Computed values

Al6As4InSb3 (C2/m) by PET-MAD-S 1.6 (machine-learned potential) -> bulk modulus 71 GPa
MoN4NbZr2 (Pmm2) by GGA-PBEsol -> bulk modulus 303 GPa
H2I4NaRb (I222) by HSE -> bulk modulus 7 GPa
Pb4CdTe5 (I4/m) by PET-MAD-S 1.6 (machine-learned potential) -> bulk modulus 39 GPa
Ru3W5 (P-4m2) by PET-MAD-S 1.6 (machine-learned potential) -> bulk modulus 293 GPa
Bi3CoMn3Ru5 (Imm2) by MACE-MPA-0 (machine-learned potential) -> bulk modulus 183 GPa
InSnI3 (C2/m) by PET-MAD-S 1.6 (machine-learned potential) -> bulk modulus 10 GPa
MgNb2S6 (C2/m) by MACE-MPA-0 (machine-learned potential) (remark: doubtful: it relaxed to a cell whose proportions differ from the given one's by over 8%) -> bulk modulus 21 GPa
NNi3Pt (Pm-3m) by HSE -> bulk modulus 235 GPa
Ta2TiW4 (R-3m) by PET-OMat-S (machine-learned potential) -> bulk modulus 229 GPa
scheelite-type yttrium orthovanadate (I41/a) by r²SCAN -> bulk modulus 155 GPa; vs measured: bulk modulus = 138 GPa (powder, high-pressure XRD)
AgLuMg2 (F-43m) by HSE -> bulk modulus 53 GPa
CsMgTlF4 (I4mm) by PET-MAD-S 1.6 (machine-learned potential) -> bulk modulus 37 GPa
BaGeIr (P4/nmm) by GGA-PBEsol -> bulk modulus 26 GPa
CuKO (Cmcm) by GGA-PBEsol -> bulk modulus 29 GPa
LiBS2 (I-42d) by vdW-DF2 -> bulk modulus 68 GPa
AgAl5Ni4 (P4/mmm) by PET-OMat-S (machine-learned potential) -> bulk modulus 140 GPa
AuCu3In2 (Amm2) by MACE-MPA-0 (machine-learned potential) -> bulk modulus 96 GPa
ReS3SeTa (P3m1) by rVV10 -> bulk modulus 54 GPa
Cs3Na4RbSe2Te2 (I4mm) by GGA-PBEsol -> bulk modulus 18 GPa
C2SiTi (R3m) by HISS -> bulk modulus 210 GPa
Al2BInNP3 (Cm) by GGA-PBEsol -> bulk modulus 101 GPa
ordered Mg2Ge0.5Sn0.5 (R-3m) by r²SCAN -> bulk modulus 51 GPa
CuGaHg2SSe2Te (P1) by PET-OMat-S (machine-learned potential) -> bulk modulus 48 GPa
BaAgGa3 (I4mm) by MACE-MPA-0 (machine-learned potential) -> bulk modulus 43 GPa
AsBInP (Pmm2) by LDA -> bulk modulus 96 GPa
BiNb3Ta2 (Amm2) by SevenNet-l3i5 (machine-learned potential) (remark: doubtful: it relaxed to a cell whose proportions differ from the given one's by over 8%) -> bulk modulus 170 GPa
Al2InMn (I4/mmm) by PET-OMat-S (machine-learned potential) -> bulk modulus 97 GPa
CN3Ta2Ti2 (Pm) by GGA-PBEsol -> bulk modulus 297 GPa
Ti2ZrC (P63/mmc) by GGA-PBEsol -> bulk modulus 129 GPa
ReTa (Pm-3m) by GGA-PBEsol -> bulk modulus 306 GPa
Ag2AuSr (R3m) by GGA-PBEsol -> bulk modulus 51 GPa